First-principles data

Ta<sub>3</sub>CN<sub>2</sub> (Amm2) by LAK (remark: doubtful: it includes the strain energy of another functional's geometry) -> E<sub>f</sub> -0.98 eV per atom
LaAsAl2O6 (R32) by r²SCAN -> crystal density 5.808 g cm⁻³, ⟨d<sub>NN</sub>⟩ 1.970 angstrom, cell length a 5.273 angstrom, unit cell dimension c 12.96 angstrom, avg. NN distance at the As site (3 neighbors) 2.157 angstrom
AlSc<sub>3</sub>O<sub>6</sub> (R3), -1.5% [0001] uniaxial strain by PET-MAD-S 1.6 (machine-learned potential) -> V/N 10.7 Å^3/atom
CaMgAsBr (Pmm2) by GW (G0W0@PBE) -> computed lowest direct band-gap energy E<sub>dir</sub> 2.181 eV
SrMn<sub>2</sub>As<sub>2</sub> (P-3m1), (0001) in-plane biaxial strain of +0.8% by SevenNet-l3i5 (machine-learned potential) -> V/N 21.4 Å^3/atom
RuRhCo2 (P3m1), +1.5% biaxial strain in the (0001) plane by PET-OMat-S (machine-learned potential) -> energy relative to the unstrained structure 7.450 meV per atom, average in-plane stress (tensile positive) 6.112 GPa
Fe<sub>5</sub>Pt<sub>3</sub>Ni<sub>4</sub> (Pm) by PBEsol -> cell length a 5.148 angstrom, b 3.630 angstrom, unit cell dimension c 8.144 angstrom, crystal density 12.59 g cm⁻³, ⟨d<sub>NN</sub>⟩ 2.534 angstrom, conventional-cell β 107.7 deg
layered hexagonal scandium(III) nitride by SevenNet-0 (machine-learned potential) -> V/N 13.5 Å^3/atom; vs observed: ScN (Fm-3m): volume 11.46 Å³/atom (diffraction)